First-principles data

crystal	symmetry	case	method	remark	result	measured
Lu1 O4 Pa1	R3̄m	-	r²SCAN	-	high-frequency dielectric constant 4.97; frequency of the softest optical mode at the Brillouin-zone center 92 cm^-1; max. Gamma-point phonon frequency (incl. LO/TO splitting) 639 cm^-1	-
ordered Ba₀.₅Sr₀.₅O	P6₃/mmc	-	a calculation of effective masses (r²SCAN on HSE06's structure, without spin-orbit coupling)	-	r2SCAN-calculated average mh* 1.25 m_e; electron DOS mass 1.59 m_e; electron effective mass in the lightest direction 0.61 m_e; largest principal value of the conduction-band effective mass tensor 0.74 m_e; splitting between the lowest and next conduction bands at the conduction band minimum 1.08 eV; hole density-of-states effective mass 1.43 m_e	-
BaNdBi6	Fm-3m	element: Nd	PBEsol, harmonic	-	lowest non-acoustic phonon frequency at Γ using the PBEsol functional (negative values denote imaginary modes) 34 cm^-1; highest zone-centre vibrational frequency in PBEsol neglecting LO–TO splitting 122 cm^-1; lowest phonon frequency at cell-doubling q-points (PBEsol, negative if imaginary) 21 cm^-1; PBEsol minimum phonon frequency ω_min (negative if imaginary, otherwise set to 0) 0 cm^-1; upper edge of the PBEsol phonon spectrum 122 cm^-1; centroid of the PBEsol phonon density of states 63 cm^-1	-
tetragonal LiYO₂	I4₁/amd	-	GGA-PBE	-	atomic volume 13.0 Å³/atom	LiYO2 (P21/c): volume = 12.87 Å³/atom (diffraction)
Ag2 Sr2 Te1	P3̄m1	-	r²SCAN+rVV10	-	density 5.64 g/cm3; energy relative to competing phases 34 meV/atom; cohesive energy 3.49 eV/atom; total density of states (TDOS) at EF 0.25 per eV per atom	-
ScAl2C2	P-3m1	-	PBEsol, Reuss's bound at 300 K	-	Reuss-averaged bulk modulus at 300 K (PBEsol) 157.8 GPa	-
K3Ag3As2	R-3m	-	r²SCAN+rVV10	-	theoretical band gap 1.29 eV	-
As2 S1 Te2	P2₁/c	-	r²SCAN+rVV10	-	theoretical lowest direct bandgap 1.21 eV	-
Br1 F4 K1 Sn2	P4/mmm	-	r²SCAN	-	atomic volume 19.4 Å³/atom	-
ordered CsSn₀.₅Ge₀.₅Br₃	P2₁/m	compare: mixture	DFT-LDA	-	volume in the local-density approximation 33.67 Å³/atom; energy of formation ΔEf (DFT-LDA) -1.147 eV/atom	-
B3 O8 Si1 Y1	P2₁2₁2₁	-	DFT-LDA	-	density 3.85 g/cm3	-
B2 O5 Pb2	P1̄	-	r²SCAN	-	heat of formation -2.03 eV/atom	-
Li2MgGeS4	I-4	-	r²SCAN	-	heat of formation -1.20 eV/atom	-
parkerite-type Pd₃Bi₂Se₂	-	-	r²SCAN+rVV10	-	net magnetization 0.00 μ_B/atom	-
Cr1 F4 Li2	C2/m	-	r²SCAN+U	the magnetic order is undecided	net magnetization 0.57 μ_B/atom	-
Cs5 F11 Pb3	Ima2	-	HSE	-	theoretical band gap 5.03 eV	-